First-principles data

* SnTaVS6, sheet: DFT-r2SCAN (remark: doubtful: it includes the strain energy of another functional's geometry) ΔH_f -0.82 eV/atom
* rutile SnO2, sheared by +1.2% between the [100] and [001] axes: PET-MAD-S 1.6 (machine-learned potential) (remark: without LO-TO splitting) highest phonon wavenumber at q = 0 (without LO–TO splitting) 760 1/cm; vs measured: unstrained SnO2 (rutile, P42/mnm): highest zone-centre phonon = 782 cm⁻¹ (single crystal, B2g)
* SrAl2 (Fd-3m), on the lattice of SrPd2: LAK theoretical electronic band gap 0.00 eV
* magnesium telluride (MgTe) (#186): PBE0 theoretical electronic band gap 3.94 eV; vs measured: MgTe (F-43m): band gap = 3.67 eV (2 K)
* intermetallic Fe2CoPd (#123): DFT-PBEsol density of states N(E) averaged over approximately E_F ± 0.4 eV 0.832 states/eV per atom, spin polarisation in the vicinity of the Fermi level -59.96 %, highest spin moment of any atom 2.934 Bohr magnetons
* Mo3CrN4 (C2/m): r2SCAN+rVV10 net spin moment 0.00 μB/atom
* D88 Ti5Si3: optB86b-vdW (remark: doubtful: the average over energy may be far from the value at the Fermi level itself, and can even change the other way) density of states N(E) averaged over approximately E_F ± 0.4 eV 0.695 states/eV per atom
* niobium tungsten nickel silicide (Nb3WNi4Si4) (#6): DFT-PBEsol density of states N(E) averaged over approximately E_F ± 0.4 eV 0.567 states/eV per atom